DFT results

## InZnAgLi (F4̄3m)
DFT (r2SCAN) results
atomic volume: 17.0 Å3/atom

## GaCuPdIr (F4̄3m), at 10 GPa
DFT (PBEsol) results
atomic volume: 12.8 Å3/atom

## Ga₂Ti₆C (P4/mmm), +2% uniaxial strain along [001]
DFT (LDA) results
atomic volume: 14.4 Å3/atom

## AlNi₆Zr (P4/mmm), +1.5% biaxial strain in the (110) plane
DFT (PBEsol) results
atomic volume: 12.0 Å3/atom

## ordered Ge₀.₃Si₀.₇ (R3m), +1.5% biaxial strain in the (0001) plane
DFT (LDA) results
atomic volume: 21.2 Å3/atom

## Mg₂SiGeBi₄ (I4̄)
PET-OMat-S (machine-learned potential) results
atomic volume: 35.2 Å3/atom

## InCs₂Cl₅ (I4mm)
PET-OMAD-S (machine-learned potential) results
atomic volume: 35.2 Å3/atom

## Ir₂PtSi₄ (R3̄m), at 3 GPa
MACE-MPA-0 (machine-learned potential) results
atomic volume: 15.5 Å3/atom

## IrHf₃Zr₂ (R3̄m)
vdW-DF-cx results
atomic volume: 20.8 Å3/atom

## Ir₃CoSb₄TeSe₃ (R3)
DFT (PBEsol) results
atomic volume: 19.8 Å3/atom

## vacancy-ordered double perovskite rubidium hexachlorostannate(IV), -1% uniaxial strain along [001]
DFT (r2SCAN) results
atomic volume: 29.2 Å3/atom
experimental value: unstrained Rb2SnCl6 (Fm-3m): volume 28.94 Å³/atom (diffraction)

## indium tribromide (InBr₃) (C2/m)
r²SCAN+D3(BJ) results
atomic volume: 31.3 Å3/atom
experimental value: volume 30.33 Å³/atom (diffraction)